Computed values

TlInI2, isolated sheet
functional: r2SCAN
remark: doubtful: it includes the strain energy of another functional's geometry
E_mix (reference: InI and TlI sheets of the same type): 1.220 meV/atom

ordered W0.5Mo0.5N in Imm2
functional: SevenNet-l3i5 (machine-learned potential)
formation energy per atom: -0.24 eV atom⁻¹

Li2SbAsO6 in R3
functional: PBEsol
electron band mass: 0.46 m₀

In2Ga2P3As in Amm2
functional: revPBE+D3(BJ)
remark: doubtful: it includes the strain energy of another functional's geometry
energy of mixing ΔE_mix (reference states: In4P3As and Ga4P3As, both in space group Amm2): 19.14 meV/atom

ordered Sn0.25Ge0.75Se in P2_1/m, isolated sheet, 2L
functional: r2SCAN+rVV10
E_vac − E_CBM: 3.71 eV

MgPb in R-3m
functional: PBE
DOS(E_F): 0.315 states/eV per atom
⟨v_F⟩: 12.02 10⁵ m/s

Sc2YInAl2N6 in P1, neutral yttrium-on-scandium antisite (Y(Sc)) (site 2 of 2), 36-atom host supercell, chemical potentials taken from the elemental phases
functional: PBEsol
remark: doubtful: it includes the strain energy of another functional's geometry
defect formation enthalpy ΔH_f: 0.28 eV

zinc-blende ZnO(110) slab, thickness t = 9.8 Å
functional: PBE0@PBE
computed bandgap: 3.43 eV
lab value: bulk ZnO (zinc blende, F-43m): band gap 3.27 eV

hcp silver
functional: PBEsol
unit cell dimension a: 2.871 Å
lattice constant c: 4.679 Å
mass density: 10.73 g/cc
mean nearest-neighbour (NN) spacing: 2.867 Å
shortest interatomic distance: 2.867 Å
lab value: a = 2.93, c = 4.79 Å (diffraction); Ag (Fm-3m): density 10.49 g/cm³ (at STP)

LaNi4Zn in P-6m2
functional: optB88-vdW
computed bandgap: 0.00 eV

Mg7La in P4/mmm, neutral Mg vacancy (site 3 of 4), under +2% of biaxial strain in the (001) plane, 64-atom cell, La-rich
functional: r2SCAN
remark: doubtful: it includes the strain energy of another functional's geometry
defect formation enthalpy ΔH_f: 0.26 eV

HfSiTe in P4/nmm, (100) surface, 9.1 Å film
functional: WC
remark: doubtful: it includes the strain energy of another functional's geometry
surface energy γ: 1.57 J/m²

vacancy-ordered double perovskite Rb2WCl6 in Fm-3m, (111) surface, 22.7 Å film
functional: r2SCAN+rVV10
work function Φ: 4.09 eV

zinc-blende gallium antimonide(110) slab, thickness t = 8.6 Å
functional: PBE+D3(BJ)
remark: doubtful: it includes the strain energy of another functional's geometry
surface energy γ: 0.68 J/m²

InGaO3 in R32, neutral hydrogen at an interstitial site (H(i)), 40-atom host supercell, chemical potentials taken from the elemental phases
functional: PBE
defect formation enthalpy ΔH_f: 0.97 eV

K3Cl2Br in P-3m1, neutral bromine vacancy defect (Vac(Br)), 36-atom host supercell, chemical potentials taken from the elemental phases
functional: vdW-DF-cx
remark: doubtful: it includes the strain energy of another functional's geometry
defect formation enthalpy ΔH_f: 5.20 eV